{"compound": "chalcopyrite silver indium selenide", "space_group": "I-42d", "system": "-4.5% uniaxial strain along [110]", "method": "hybrid DFT (HSE06)", "theoretical direct band gap [eV]": 0.947, "E_strained − E_unstrained [meV/atom]": 7.946, "tension-positive uniaxial stress [GPa]": -1.961, "experiment": "unstrained AgInSe2 (I-42d): band gap = 1.2 eV (powder, optical band gap)"}
{"compound": "NbFr2SeCl5", "space_group": "I4mm", "system": "+3% uniaxial strain along [001]", "method": "DFT (r2SCAN)", "theoretical direct band gap [eV]": 2.038}
{"compound": "B5N3PAs", "space_group": "Imm2", "system": "at 6 GPa", "method": "hybrid DFT (HSE06)", "theoretical direct band gap [eV]": 1.236}
{"compound": "ScYLi2SeS3", "space_group": "Pm", "method": "DFT (r2SCAN)", "theoretical direct band gap [eV]": 1.973}
{"compound": "Mg6SO3Se2", "space_group": "P1", "system": "+1% biaxial strain in the (100) plane", "method": "r2SCAN+rVV10", "theoretical direct band gap [eV]": 2.333}
{"compound": "CuPO4", "space_group": "I-4", "system": "on the lattice of CuAsO4", "method": "LAK", "theoretical direct band gap [eV]": 0.917}
{"compound": "CaZnSSe", "space_group": "P-4m2", "method": "RS-DDH+SOC", "theoretical direct band gap [eV]": 3.083}
{"compound": "AgYCaSe3", "space_group": "Cmcm", "system": "on the lattice of SrYAgSe3", "method": "DFT (r2SCAN)", "theoretical direct band gap [eV]": 1.895}